compound; space group; case; theory; result; experimental value
Ga2MgSiN4; I-42m, No. 121; -; SevenNet-0 (machine-learned potential); mean atomic volume 11.2 Å^3/atom; -
ramsdellite TiO2; Pnma; -1.2% uniaxial strain along [001]; hybrid DFT (HSE06); "unit-cell parameter a 9.483 Å; unit-cell parameter b 2.956 Å; lattice constant c 4.834 Å; ρ 3.914 g/cm^3; mean NN distance 1.884 Å; shortest center-to-vertex distance in the Ti coordination polyhedron 1.876 Å"; "TiO2 (Pnma): a = 9.459, b = 2.958, c = 4.902 Å (diffraction, on the paper's own axes); unstrained TiO2 (TiO2-R (ramsdellite), Pnma): density 3.87 g/cm³"
Mo2Si; P-31m, No. 162; +1.5% isotropic strain within the (0001) plane; DFT (r2SCAN); calculated band-gap energy 0.00 eV; -
Sn2STe; Amm2; -; LAK; calculated band-gap energy 0.20 eV; -
ZnMgCd6S6Se2; Fmm2, No. 42; (010) in-plane biaxial strain of +3.6%, no out-of-plane cell relaxation; DFT (r2SCAN); "mean NN distance 2.553 Å; shortest center-to-vertex distance in the Zn coordination polyhedron 2.412 Å; longest Zn bond length in the first coordination shell 2.444 Å"; -
monoclinic CBr4; C2/c, No. 15; at 4 gigapascals; rVV10; mean atomic volume 23.9 Å^3/atom; CBr4 (C2/c) at ambient pressure: volume 31.88 Å³/atom (diffraction)
MnCuRbTe2; I-4m2, No. 119; -; DFT (r2SCAN); mean atomic volume 29.3 Å^3/atom; -
SnMn3; P6_3/mmc, No. 194; at 2 gigapascals; hybrid DFT (HSE06); calculated band-gap energy 0.00 eV; -
Ag2BaSiSe2Te2; Fmm2, No. 42; ε_[001] = +2%, uniaxial; hybrid DFT (HSE06); "longest Si bond length in the first coordination shell 2.512 Å; strain averaged over the two transverse directions -0.557 %"; -
V2Zr2SiGe; I4mm, No. 107; -; hybrid DFT (HSE06); mean density of states in a window of roughly ±0.2 eV centred on E_F 0.357 states/eV per atom; -
orthorhombic AgCNS; -; -; hybrid DFT (HSE06); ΔH_f 0.18 eV/atom; AgCNS (C2/c): formation enthalpy 21 kcal/mol
SnCoTi; P-62m, No. 189; -; DFT-PBEsol; mean atomic volume 15.3 Å^3/atom; SnCoTi (F-43m): volume 17.97 Å³/atom (diffraction)